Task: estimate the r2SCAN+rVV10 result for dimorphite (As4S3) (space group Pnma).
Answer: average volume per atom 26.3 Å³/atom
In experiments on it, the volume is 26.28 Å³/atom (diffraction).

Q: What does r²SCAN give for Fe3 Ge1 Te2 (space group P6_3/mmc, No. 194)?
A: The average volume per atom is 20.3 Å³/atom.

Task: estimate the r²SCAN result for B2 Mg2 O12 W1 Zr2 (space group C2, No. 5).
Answer: average volume per atom 10.7 Å³/atom

Q: What does r2SCAN+U give for the lanthanum molybdenum oxide La7Mo7O30 (space group R-3, No. 148)?
A: The average volume per atom is 13.2 Å³/atom.

Task: estimate the r2SCAN+rVV10 result for cubic BSb.
Answer: average volume per atom 18.0 Å³/atom

Q: What does r²SCAN give for BeTaTe (space group Cmcm)?
A: The average volume per atom is 19.4 Å³/atom.

Q: What does GGA-PBEsol give for the zirconium niobium germanide ZrNbGe (space group I4/mmm, No. 139)?
A: The average volume per atom is 18.1 Å³/atom.

Q: What does r²SCAN give for the potassium lanthanum molybdenum oxide K2LaMoO5 (space group Pnma, No. 62)?
A: The average volume per atom is 15.6 Å³/atom.